First-principles data

Task: estimate the HSE06 result for N₃S₄Cl in Fmm2.
Answer: calculated least direct gap 2.30 eV

Q: What does HSE06 give for Na(HF)₂F·H₂O in C2/m?
A: The calculated least direct gap is 7.97 eV.

Q: What does r²SCAN give for BaMn₂Sb₂ in I4/mmm?
A: The calculated least direct gap is 0.78 eV.
Experiment gives it a band gap of 0.41 eV (tetragonal ThCr2Si2-type, four-probe electrical resistivity).

Q: What does r2SCAN+U give for CoAlF₆ in Cmm2?
A: The calculated least direct gap is 2.33 eV.

Q: What does HSE06 give for CsAuCl3 in P-421c?
A: The calculated least direct gap is 2.53 eV.

Task: estimate the HSE06 result for SrPbTe₂ in R3̄m.
Answer: calculated least direct gap 2.13 eV

Q: What does HSE06 give for Li₃Y₂P₃ in R3̄m?
A: The calculated least direct gap is 1.36 eV.

Task: estimate the HSE06 result for vanadyl phosphate (VO(PO₄)) in P1̄.
Answer: calculated least direct gap 3.80 eV

Q: What does HSE06 give for Nd2CuO4-type La₂PdO₄?
A: The calculated least direct gap is 1.34 eV.

Q: What does HSE06 give for mercury telluride (HgTe) in Pnma?
A: The calculated least direct gap is 1.51 eV.
In the lab, HgTe (zincblende, F-43m) shows a band gap of 0.0 eV (298 K, zero-gap, direct).

Q: What does r2SCAN+U give for Rb₂FeO₃ in Fmmm?
A: The calculated least direct gap is 0.94 eV.

Task: estimate the HSE06 result for Cs₃RbTe₄ in Pmc2₁.
Answer: calculated least direct gap 1.85 eV